DFT results

[PET-MAD-S 1.6 (machine-learned potential)] HfCrFe2 (space group P4/mmm), -2.4% uniaxial strain along [001]: elastic strain energy = 6.743 meV per atom, applied uniaxial stress (σ > 0 for tension) = -6.641 GPa
[DFT (r2SCAN)] hcp Mg, at 6 GPa: mean Fermi velocity ⟨v_F⟩ = 10.01 10⁵ m/s, m.p. = 1434 K [lab value: Mg (P63/mmc) at ambient pressure: melting point = 923 K (CRC Handbook value)]